Computed values

[DFT-PBEsol] Ga2Al2N3Sb [Pm, monoclinic]: mass density = 5.160 g/cm³, average distance from each atom to its closest neighbor = 2.010 Å, a-axis length = 5.750 Å, b-axis lattice constant = 3.271 Å, unit-cell parameter c = 6.112 Å, interaxial angle β in the conventional cell = 90.14 °
[DFT-r2SCAN] Lu2ScInN4 [I-4m2]: mass density = 9.169 g/cm³, average distance from each atom to its closest neighbor = 2.304 Å, a-axis length = 4.686 Å, unit-cell parameter c = 9.331 Å, average nearest-neighbor distance at the 6-coordinate Lu site = 2.344 Å
[DFT-PBE] zinc-blende ZnS [F-43m], +0.8% uniaxial strain along [001]: mass density = 4.000 g/cm³, average distance from each atom to its closest neighbor = 2.360 Å, shortest S–X distance (X in the first shell) = 2.360 Å, longest S–neighbour distance in the first coordination sphere = 2.360 Å, average transverse strain = -0.294 % [experimental value: unstrained ZnS (α, cubic, F-43m): density 4.09 g/cm³ (293 K)]
[DFT-r2SCAN] pyrochlore Bi2Ti2O7: mass density = 7.530 g/cm³, average distance from each atom to its closest neighbor = 2.050 Å, a-axis length = 10.34 Å, average nearest-neighbor distance at the 6-coordinate Ti site = 1.979 Å [experimental value: a = 10.38 Å (295 K, time-of-flight neutron powder diffraction)]